{"formula": "B2 TiRu", "sg": "Pm-3m", "xc": "rSCAN", "mean density of states in a window of roughly ±0.2 eV centred on EF [states/eV per atom]": 0.243}
{"formula": "Bi2Sb2SeTe5", "sg": "Cm", "xc": "PBE+D3(BJ)", "remark": "doubtful", "mean density of states in a window of roughly ±0.2 eV centred on EF [states/eV per atom]": 0.055}
{"formula": "CaFeCoSb2", "sg": "I-4m2", "xc": "PET-OMat-S (machine-learned potential)", "remark": "not the ground state; without LO-TO splitting", "highest Γ-point phonon frequency [cm⁻¹]": 262}
{"formula": "IrAgCdSn", "sg": "P21", "xc": "PET-OMAD-S (machine-learned potential)", "E_f [eV/atom]": -0.02}
{"formula": "Sr2ScBiO6", "sg": "C2/c", "case": "in the unit cell of Sr2ScTaO6", "xc": "PBEsol", "calculated direct band gap [eV]": 2.357}
{"formula": "Fe5Ni", "sg": "R-3m", "case": "+1.6% biaxial strain in (11-20), no Poisson relaxation", "xc": "PBE", "mean NN distance [angstrom]": 2.394, "shortest Ni–neighbor distance in the first coordination shell [angstrom]": 2.402, "first-shell Ni bond distance (max.) [angstrom]": 2.414}
{"formula": "SrCaTi2O6", "sg": "P4/mmm", "xc": "PBE", "E_f [eV/atom]": -3.12}
{"formula": "PtPdNi2", "sg": "R3m", "case": "on the lattice of FePdNi2", "xc": "WC", "calculated bandgap energy [eV]": 0.00}
{"formula": "AgAlS2", "sg": "P3m1", "case": "-1% uniaxial strain along [1-100]", "xc": "PBE+D3(BJ)", "average volume per atom [Å3/atom]": 17.9, "experiment": "unstrained AgAlS2 (P3m1): volume = 18.14 Å³/atom (diffraction)"}
{"formula": "3C-silicon carbide", "sg": "F-43m", "case": "+1.5% biaxial strain in (001), no Poisson relaxation", "xc": "EDIP (force field)", "lowest optical phonon frequency at Γ (imaginary shown as negative) [cm⁻¹]": 1076}
{"formula": "GeSi3", "sg": "R3m", "case": "-1.5% biaxial strain in the (0001) plane", "xc": "Tersoff (force field)", "strain energy Es [meV/atom]": 6.158, "mean biaxial stress (tension positive) [GPa]": -3.242}
{"formula": "InSbNi2O6", "sg": "R3", "xc": "PBEsol", "largest local magnetic moment (spin contribution) [μB]": 1.386, "experiment": "ordered moment = 1.89 μB (for Ni, at 1.7 K, by neutron diffraction, on a powder)"}
{"formula": "ordered Al0.75Ga0.25As", "sg": "P-43m", "case": "-1.5% (111) biaxial strain", "xc": "PBEsol", "lattice constant a [angstrom]": 5.636, "density [g/cm³]": 4.179, "mean NN distance [angstrom]": 2.436, "shortest Ga–neighbor distance in the first coordination shell [angstrom]": 2.437, "first-shell Ga bond distance (max.) [angstrom]": 2.456, "strain perpendicular to the (111) plane [%]": 0.806}
{"formula": "LiCuBr2", "sg": "P-4m2", "xc": "HSE03", "calculated bandgap energy [eV]": 3.27}
{"formula": "NbSSe", "sg": "R3m", "case": "+0.8% (0001) biaxial strain", "xc": "LDA", "mean density of states in a window of roughly ±0.2 eV centred on EF [states/eV per atom]": 0.915, "average band velocity magnitude at EF [10⁵ m/s]": 2.268}
{"formula": "cadmium chloride (CdCl2)", "sg": "R-3m", "case": "+1.5% (0001) biaxial strain", "xc": "PET-OMat-S+D3(BJ) (machine-learned potential)", "average volume per atom [Å3/atom]": 25.6, "experiment": "unstrained CdCl2 (R-3m): volume = 24.94 Å³/atom (diffraction)"}
{"formula": "HfGeZr2O8", "sg": "I-42m", "xc": "PBEsol", "density [g/cm³]": 7.198, "mean NN distance [angstrom]": 1.947, "lattice constant a [angstrom]": 4.989, "cell parameter along the c axis [angstrom]": 10.41, "mean distance between the germanium site and the 4 closest atoms [angstrom]": 1.796}
{"formula": "CsOs2O6", "sg": "Fd-3m", "case": "+3% strain along the [001] axis, no transverse cell relaxation", "xc": "SevenNet-0 (machine-learned potential)", "strain energy Es [meV/atom]": 7.590, "uniaxial stress σ (positive in tension) [GPa]": 5.298}
{"formula": "antifluorite potassium oxide", "xc": "MACE-MPA-0 (machine-learned potential)", "average volume per atom [Å3/atom]": 23.0, "experiment": "volume = 22.22 Å³/atom (diffraction)"}
{"formula": "InGaAl2P4", "sg": "R3m", "case": "+1.5% [0001] uniaxial strain", "xc": "GFN1-xTB (tight binding)", "average volume per atom [Å3/atom]": 22.9}
{"formula": "SnF2Br2", "sg": "Cmmm", "case": "+1.2% (010) biaxial strain", "xc": "r2SCAN+D3(BJ)", "average volume per atom [Å3/atom]": 28.2}
{"formula": "Sr2SiN2Cl2", "sg": "C2/m", "xc": "PBE", "transverse elastic wave velocity in the polycrystal [km/s]": 2.249, "θD from the mean sound velocity [K]": 262.7}
{"formula": "Sc3GaC", "sg": "Pm-3m", "xc": "PET-MAD-S 1.6 (machine-learned potential)", "lowest optical phonon frequency at Γ (imaginary shown as negative) [cm⁻¹]": 135.1}
{"formula": "Ba2ZrSnO6", "sg": "P4/mmm", "case": "+1.2% (110) biaxial strain", "xc": "PBEsol", "lowest optical phonon frequency at Γ (imaginary shown as negative) [cm⁻¹]": 73.43, "relative permittivity εr (electronic contribution, averaged over directions)": 4.719, "orientationally averaged refractive index in the long-wavelength limit": 2.172}
{"formula": "SbGaB2N4", "sg": "Amm2", "xc": "MACE-MPA-0 (machine-learned potential)", "remark": "doubtful: it relaxed to a cell whose proportions differ from the given one's by over 8%; without LO-TO splitting", "highest Γ-point phonon frequency [cm⁻¹]": 849}
{"formula": "ordered Mg0.5Zn0.5Se", "sg": "P3m1", "case": "+1.6% (0001) biaxial strain", "xc": "PBEsol", "calculated direct band gap [eV]": 1.290}
{"formula": "Al3P2As", "sg": "P3m1", "xc": "LDA", "elastic stiffness constant C13 [GPa]": 45.52, "elastic stiffness constant C33 [GPa]": 163.6, "elastic stiffness constant C44 [GPa]": 39.74}
{"formula": "ScTaO4", "sg": "P-4m2", "case": "on the lattice of YTaO4", "xc": "revPBE", "calculated direct band gap [eV]": 2.858}
{"formula": "ordered Mg0.5Hg0.5Te", "sg": "R3m", "xc": "LDA", "E_f [eV/atom]": -0.49}
{"formula": "HfSi3C2Ge2", "sg": "Pmm2", "xc": "PET-MAD-S 1.6 (machine-learned potential)", "remark": "without LO-TO splitting", "highest Γ-point phonon frequency [cm⁻¹]": 806}
{"formula": "gold (Au)", "xc": "LDA", "average volume per atom [Å3/atom]": 16.7, "experiment": "volume = 16.88 Å³/atom (293 K, diffraction)"}
{"formula": "ZrTa3Si4C8", "sg": "I-4m2", "xc": "PBEsol", "E_f [eV/atom]": 0.17}